DFT results

MnFe2Si3 (Cmmm, #65), on the lattice of MnFe2Ge3
functional: PBEsol
lowest zone-center optical phonon frequency (negative if imaginary): 186.2 cm-1

InAl3Sb4 (P-43m, #215), at 1 GPa
functional: PBEsol
lowest zone-center optical phonon frequency (negative if imaginary): 43.92 cm-1
lattice thermal conductivity at 300 K, averaged over x, y and z: 15.69 W m-1 K-1
directionally averaged lattice thermal conductivity at 300 K without isotope scattering: 15.81 W m-1 K-1

AlVO4 (Fd-3m)
functional: AK13
remark: doubtful
me*: 3.45 m_0

Cu2CdTiS4 (I-42m)
functional: N12
mean atomic volume: 20 Å³ per atom

YCoAl2 (Cmcm, #63), on the lattice of YCoIn2
functional: MACE-MPA-0 (machine-learned potential)
remark: without LO-TO splitting
highest Γ-point phonon frequency: 230 cm-1

Ni3AgAu2In6 (R-3, #148)
functional: optB86b-vdW
remark: doubtful: it includes the strain energy of another functional's geometry
NiAuIn2–NiAgIn2 mixing energy (P-3m1 endmembers as reference): 0.620 meV atom⁻¹

Ca2TaNbO7 (Cm, #8)
functional: HLE16
remark: doubtful
me*: 3.02 m_0

CdZn3S4 (P-43m)
functional: HSE06
computed minimum vertical band gap: 2.958 eV
experiment: Cd0.25Zn0.75S (alloy, P63mc): band gap = 3.2 eV (film, optical absorption)

T2-MgAl2C2
functional: r2SCAN
lattice thermal conductivity at 300 K, averaged over x, y and z: 20.54 W m-1 K-1
κL perpendicular to c at 300 K: 23.17 W m-1 K-1
lattice thermal conductivity parallel to c (300 K): 15.28 W m-1 K-1
directionally averaged lattice thermal conductivity at 300 K without isotope scattering: 21.14 W m-1 K-1

Al5GaSn (P4/mmm, #123)
functional: OFR2
formation enthalpy: 0.2 eV per atom

Pt7Pd (Fm-3m, #225)
functional: PET-OMat-S (machine-learned potential)
bulk elastic modulus: 238 GPa

Rh3Ga2Al (P4/mmm, #123)
functional: PBEsol
formation enthalpy: -0.8 eV per atom